DFT results

PBE run on hexagonal H₄AsF (P6₃mc) finished: a-axis length = 6.196 Å, c = 9.927 Å
PBE run on tetragonal Sr₂HfZrO₆ (P4/mbm) finished: a-axis length = 5.797 Å, c = 8.365 Å
r2SCAN run on K4HgP2 (R-3m), Rb substituting for K (10-fold site), 1 in 16 finished: a-axis length = 5.666 Å, c = 27.25 Å, ⟨d_NN⟩ (dopant site, 10-fold coordination) = 3.696 Å, per-atom volume change ΔV/V_0 = 0.846 %
PBE run on ε-titanium monoxide finished: a-axis length = 5.024 Å, c = 2.876 Å, D_calc = 5.062 g/cm^3, average nearest-neighbor distance ⟨d_NN⟩ = 2.021 Å, mean separation ⟨d⟩ between titanium and its 3 closest neighbors = 2.066 Å [measured: a = 4.994, c = 2.877 Å (single crystal, X-ray diffraction); TiO (phase not stated): density = 4.92 g/cm³ (293 K)]
PBEsol run on thortveitite-type indium disilicate, Sb_Si defect, substitution level 1/6 finished: a-axis length = 6.596 Å, unit-cell parameter b = 8.853 Å, c = 4.793 Å, ⟨d_NN⟩ (dopant site, 4-fold coordination) = 1.963 Å, per-atom volume change ΔV/V_0 = 2.692 %
r2SCAN run on cubic strontium fluoride (Fm3̄m), Na_Sr defect, substitution level 1/8 finished: a-axis length = 5.779 Å, ⟨d_NN⟩ (dopant site, 8-fold coordination) = 2.518 Å, per-atom volume change ΔV/V_0 = -0.893 %
PBE run on monoclinic Mn₃PdTe₄ (C2/m), Li_Mn defect (next to 2 Mn and 6 Te), substitution level 1/12 finished: a-axis length = 14.16 Å, unit-cell parameter b = 4.156 Å, c = 7.169 Å, ⟨d_NN⟩ (dopant site, 8-fold coordination) = 2.919 Å, per-atom volume change ΔV/V_0 = -0.046 %
PBEsol run on monoclinic Ni₂Cu₃ (C2/m) finished: a-axis length = 8.261 Å, unit-cell parameter b = 2.485 Å, c = 6.094 Å, D_calc = 9.395 g/cm^3, average nearest-neighbor distance ⟨d_NN⟩ = 2.455 Å, angle β between the conventional lattice vectors a and c = 119.5 °
r2SCAN run on orthorhombic Sn₂S₃Se (Imm2), Cl_Se defect, substitution level 1/4 finished: a-axis length = 7.394 Å, unit-cell parameter b = 7.534 Å, c = 10.55 Å, ⟨d_NN⟩ (dopant site, 3-fold coordination) = 2.791 Å, per-atom volume change ΔV/V_0 = -0.322 %
PBEsol run on orthorhombic W₂GeSi₃ (Cmmm), Nb_W defect (next to 10 Si), substitution level 1/8 finished: a-axis length = 6.467 Å, unit-cell parameter b = 15.89 Å, c = 3.238 Å, ⟨d_NN⟩ (dopant site, 10-fold coordination) = 2.629 Å, per-atom volume change ΔV/V_0 = 0.897 %
PBEsol run on β-Si3N4 (P63/m), Al substituting for Si, 1 in 12 finished: a-axis length = 7.671 Å, c = 2.924 Å, ⟨d_NN⟩ (dopant site, 4-fold coordination) = 1.833 Å, per-atom volume change ΔV/V_0 = 1.609 %
r2SCAN run on half-Heusler TiCoSb (F-43m) finished: a-axis length = 5.854 Å, D_calc = 7.567 g/cm^3, average nearest-neighbor distance ⟨d_NN⟩ = 2.535 Å, minimum nearest-neighbour distance = 2.535 Å [measured: a = 5.883 Å (C1b half-Heusler, X-ray powder diffraction)]
PBEsol run on monoclinic GaAlSe₃ (Cc) finished: a-axis length = 6.647 Å, unit-cell parameter b = 11.67 Å, c = 6.623 Å, D_calc = 4.543 g/cm^3, average nearest-neighbor distance ⟨d_NN⟩ = 2.379 Å, angle β between the conventional lattice vectors a and c = 108.4 °
PBE run on tetragonal Li₂MnCoAs₂ (P4̄m2), Cd_Li defect, substitution level 1/8 (remark: doubtful) finished: a-axis length = 3.840 Å, c = 6.269 Å, ⟨d_NN⟩ (dopant site, 9-fold coordination) = 2.853 Å, per-atom volume change ΔV/V_0 = 2.388 %
PBE run on Ta3TiC4 (Pm-3m), W substituting for Ti, 12.5% W finished: a-axis length = 4.448 Å, ⟨d_NN⟩ (dopant site, 6-fold coordination) = 2.237 Å, per-atom volume change ΔV/V_0 = 0.056 %
r2SCAN+D3(BJ) run on NbWSSe3 (P3m1), V substituting for W, 1 in 4 finished: a-axis length = 3.354 Å, c = 12.69 Å, ⟨d_NN⟩ (dopant site, 6-fold coordination) = 2.496 Å, per-atom volume change ΔV/V_0 = -0.013 %